orthorhombic In3NP2 [Imm2], S(P), 1 in every 10 substituted by HSE06 => energy of substitution -0.3 eV
tetragonal Ta2NbVO10 [P-4m2] by PBEsol (remark: doubtful) => electron effective mass 0.64 mₑ
RuGeSi [P4/nmm], (001) surface, 5.4 Å film by vdW-DF2 => calculated bandgap energy 0.0 eV
orthorhombic MnAu5Cu6 [Immm] by PBEsol => magnetization M 0.3 μB per atom
ScIn [P4/mmm], Zr substituting for Sc, 1 in 16 by r2SCAN+rVV10 => energy of substitution 0.3 eV
tetragonal NbFeIr2 [P4/mmm], Fe(Ir)[0], 32-site supercell by r2SCAN => N(E) within ~0.4 eV of E_F 0.636 states/eV per atom, spin polarisation of the electronic states near the Fermi level -36.59 %, total spin moment per cell 22.18 μB, highest spin magnetic moment among all atomic sites 2.843 μB
hexagonal Ti5Si3 [P63/mcm], Cu(Ti) (15-fold site), 1 in every 20 substituted by r2SCAN => N(E) within ~0.4 eV of E_F 0.639 states/eV per atom
tetragonal MgLa3Al2 [P4/mmm] by rev-vdW-DF2 => N(E) within ~0.2 eV of E_F 0.827 states/eV per atom
(100) orthorhombic BaCaSi surface [Pnma], film 4.2 angstroms in thickness by r2SCAN => ⟨d_NN⟩ 3.175 Å, film thickness t from the outermost nuclear positions 3.052 Å, minimum interatomic distance 3.060 Å
monoclinic MgV2Cl6 [C2/m], two-dimensional (2D) nanosheet, 2-layer by r2SCAN (remark: not the ground state; doubtful) => electron effective mass 1.66 mₑ
ilmenite-type ZnSnO3 [R-3], Cd substituting for Sn, 1 in 8 by HSE06 => calculated widest DOS gap near the Fermi level E_F 1.950 eV, calculated energy gap between occupied and unoccupied states 1.222 eV, total spin moment per cell 2 μB, highest spin magnetic moment among all atomic sites 0.304 μB; vs experiment: undoped ZnSnO3 (R-3): band gap 3.7 eV (powder, optical absorption)
orthorhombic ordered Ge0.6Si0.4 [Imm2] by HSE06 => calculated bandgap energy 0.9 eV; vs experiment: Ge0.6Si0.4 (alloy, amorphous): optical gap 1.41 eV (film, hydrogenated alloy)
Sc2ZrN3 [P-3m1], (10-10) surface, 5.5 Å film by r2SCAN+SOC => N(E) within ~0.2 eV of E_F 0.252 states/eV per atom
PtSn2Nb2S10 [Cm], sheet, 1 layer by HISS => calculated bandgap energy 0.4 eV
orthorhombic TiNb2Mo3 [Cmm2] by PET-MAD-S 1.6 (machine-learned potential) => V/N 17 Å³/atom
monoclinic Ag5F3Br2 [C2/m], Vac(Ag)[0] (4-fold site), 30-atom cell, chemical potentials of the pure elements by MACE-MPA-0+D3(BJ) (machine-learned potential) => defect formation energy 0.2 eV
cubic WRh3 [Pm-3m] by PET-OMAD-S (machine-learned potential) (remark: without LO-TO splitting) => ω_max(Γ) 219 cm^-1
monoclinic Gd2SCl4 [C2/c], S(Cl)[0] (next to 2 Gd), 28-atom cell, chemical potentials of the pure elements by PET-OMat-S (machine-learned potential) => defect formation energy 2.5 eV
tetragonal TaMo2B2 [P4/mbm] by PET-OMat-S (machine-learned potential) => ΔH_f -0.5 eV per atom
(100) orthorhombic FeB surface [Cmcm], film 7.1 angstroms in thickness by PBEsol => calculated bandgap energy 0.0 eV; vs experiment: bulk FeB (Pnma): band gap 0 eV (a metal, no gap)
In4GaAs5 [I-4m2], (100) surface, 8.5 Å film by HISS => calculated bandgap energy 1.7 eV; vs experiment: Ga0.2In0.8As (alloy, F-43m): band gap 0.51 eV (film, 300 K, direct, epitaxial single crystal on (100) GaAs, n = 1e17 to 1e18 cm-3, electroreflectance)
cubic Sc6In2N [Fm-3m] by r2SCAN => cell parameter a 9.002 Å
monoclinic Sc4GeAsTe2 [P2/m] by BEEF-vdW => N(E) within ~0.4 eV of E_F 0.372 states/eV per atom
BaAl2Ge2 [I4/mmm], Ga substituting for Ge, 1 in 10 by optB88-vdW (remark: doubtful: it includes the strain energy of another functional's geometry) => energy of substitution 0.4 eV
(100) monoclinic TaW2 surface [C2/m], film 9.6 angstroms in thickness by r2SCAN => WF 4.0 eV
orthorhombic Ta4NbMo3 [Pmmm], He(i)[0], 32-atom cell, chemical potentials of the pure elements by r2SCAN => defect formation energy 3.7 eV
CaPd4Ga6 [P-6m2], Au substituting for Pd (9-fold site), 1 in 12 by r2SCAN => energy of substitution 0.7 eV
(010) monoclinic InGaBP3 surface [Cm], film 3.7 angstroms in thickness by HSE06 => specific surface energy 0.5 J m⁻²
La4SiGeBr4 [P2/m] by PBEsol+D3(BJ)+SOC (remark: doubtful: the gap is so narrow that the bands may be inverted) => electron effective mass 0.29 mₑ
(11-20) hexagonal ScTaN2 surface [P63/mmc], film 7.6 angstroms in thickness by PBEsol => specific surface energy 3.2 J m⁻²
B2 PdAl by HSE06 => N(E) within ~0.4 eV of E_F 0.259 states/eV per atom
hexagonal B6P5N [P-62m] by r2SCAN+rVV10 (remark: doubtful: the cell and its end members may not have kept one structure) => enthalpy of mixing ΔH_mix from the P63/mmc end members BN and BP 156.1 meV atom⁻¹